Simulation summary

Calculations on ordered Hf₀.₅Ti₀.₅TaO₄ [I4/mmm] with DFT (PBE) (remark: doubtful: it includes the strain energy of another functional's geometry) yield a formation energy from the elements of -2.72 eV atom⁻¹.
With DFT (r2SCAN), we obtain for a substitutional N impurity at the O site (NO) (6-fold site) in ordered SrZr₀.₅Ti₀.₅O₃ [I4/m] (dopant: N, 16.7%) a computed width of the largest electronic gap close to E_F of 1.608 eV and a computed gap between the highest occupied and lowest unoccupied levels of 0.000 eV.
With DFT (r2SCAN), we obtain for the (001) surface of stishovite (SiO2) [P42/mnm] (5.4 Å film) a computed band gap of 5.06 eV. In experiments on bulk SiO2 (P42/mnm), the optical gap is 8.75 eV (single crystal, 290 K, optical absorption threshold).
With DFT (PBEsol), we obtain for PbSi₃C₄ [P3m1] an a-axis lattice constant of 3.230 Å and a c-axis length of 10.72 Å.
With DFT (PBE), we obtain for the (100) surface of Mn2SiGe [P21] (9.3 Å film) a total magnetic moment per atom of 0.85 μB/atom.
With SevenNet-0 (machine-learned potential), we obtain for ordered NiGe₀.₅Si₀.₅ [P2₁] a volume of 12.1 Å³ per atom.
Calculations on Ga4Te3SSe2 [P1] with DFT (PBEsol) yield a mean nearest-neighbour (NN) distance of tellurium for a coordination number of 3 of 2.651 Å.
With DFT (PBE), we obtain for the (110) face of chalcopyrite AGS [I4̄2d] (d_slab = 10.2 Å) a computed band gap of 1.59 eV. As measured, bulk AgGaS2 (chalcopyrite, I-42d) has a band gap of 2.7 eV (298 K).
With RPBE+D3, we obtain for Ge2SiP3 [Cm] (remark: doubtful: it includes the strain energy of another functional's geometry) a formation energy from the elements of -0.05 eV atom⁻¹.
Calculations on the (100) face of cobalt gold silicide CoAuSi₂ [Pmn2₁] (d_slab = 7.0 Å) with DFT (r2SCAN) yield an E_surf of 1.41 J m⁻².
With HSE06@PBE, we obtain for a neutral O interstitial in ZnSe [I-4m2] (under +1.2% of biaxial strain in the (001) plane, 32-atom cell) a computed width of the largest electronic gap close to E_F of 2.296 eV and a computed gap between the highest occupied and lowest unoccupied levels of 2.296 eV. As measured, undoped ZnSe (phase not stated) has a band gap of 2.7 eV (300 K, direct; zincblende and wurtzite not distinguished).
Calculations on the (112̄0) face of WVCN [R3m] (d_slab = 9.1 Å) with DFT (PBEsol) yield a WF of 4.63 eV.